formula	space group	case	theory	remark	result	expt.
NaLaZr₂O₆	#38	-	HSE06@PBE	-	theoretical E_g^dir 5.654 eV	-
rutile-type ZrO₂	-	at the lattice parameters of SnO₂	DFT-LDA	-	theoretical E_g^dir 3.785 eV	unstrained ZrO2 (monoclinic, P21/c): smallest direct gap 5.3 eV (electron energy loss spectroscopy)
FeCoB	Fmmm	-	DFT (PBE)	-	length of lattice vector a 4.198 Å; cell length b 7.053 Å; c 7.221 Å; density 7.802 g/cc; mean distance to the closest neighbouring atom 2.137 Å	-
TaWCN	#25	(001) plane strained biaxially by -1%	TPSS	-	density of states within about 0.2 eV of the Fermi energy 0.088 states/eV per atom	-
Pt₃PdGeSi₃	#6	-2% [100] uniaxial strain	SevenNet-l3i5 (machine-learned potential)	-	strain energy E_s 2.277 meV atom⁻¹; uniaxial stress (tension positive) -2.353 GPa	-
AgCd₂AlS₄	#31	(001) plane strained biaxially by +1%	MACE-MPA-0 (machine-learned potential)	-	mean atomic volume 24 Å^3/atom	-
TlSbSeTe	#25	-	DFT-LDA	doubtful: it includes the strain energy of another functional's geometry	formation enthalpy -0.1 eV/atom	-
2H-CuScO2	P63/mmc	-	HSE03	-	theoretical E_g^dir 3.597 eV	CuScO2 (3-layer polytype, R-3m): optical gap 3.88 eV (powder, UV-vis absorption spectra)
SnP	#164	-	PBE+D3(BJ)	-	density of states within about 0.2 eV of the Fermi energy 0.171 states/eV per atom; mean Fermi speed 4.951 10⁵ m/s; ΔE (vs. I4mm phase) 43.30 meV atom⁻¹	-
B1 PbTe	-	-	B3LYP	-	theoretical E_g^dir 1.627 eV	smallest direct gap 0.32 eV (rocksalt, 300 K, direct)
PdAuSn₂	#164	-	r2SCAN meta-GGA	-	mean atomic volume 21 Å^3/atom	-
spinel Y₂CdS₄	-	+1% biaxial strain in (001), no Poisson relaxation	DFT (PBEsol)	doubtful	average high-frequency dielectric constant 6.404; directionally averaged long-wavelength refractive index 2.531	-